DFT results

## Na3BrI2 in P-3m1
DFT-PBE results
crystal density: 3.449 g/cm³
average nearest-neighbor distance: 3.162 angstrom
cell length a: 4.505 angstrom
c-axis lattice parameter: 11.03 angstrom
mean bond length between the Na site and its 6 nearest neighbours: 3.187 angstrom

## GePb3C3Sn in P3m1, external pressure of 6 GPa
DFT-PBEsol results
crystal density: 9.157 g/cm³
average nearest-neighbor distance: 2.261 angstrom
mean distance between the Pb site and its first-shell neighbors: 2.270 angstrom

## PdMn in R-3m
DFT-PBEsol results
remark: not the ground state
crystal density: 9.296 g/cm³
average nearest-neighbor distance: 2.662 angstrom
cell length a: 2.808 angstrom
c-axis lattice parameter: 12.67 angstrom
shortest interatomic distance involving Pd: 2.662 angstrom

## cubic perovskite CaSnO3 in Pm-3m
DFT-PBE results
crystal density: 5.107 g/cm³
average nearest-neighbor distance: 2.202 angstrom
cell length a: 4.066 angstrom
mean bond length between the Ca site and its 12 nearest neighbours: 2.875 angstrom
experimental value: a = 3.945 Å (diffraction); CaSnO3 (perovskite type, Pnma): density = 5.572 g/cm³ (X-ray cell volume)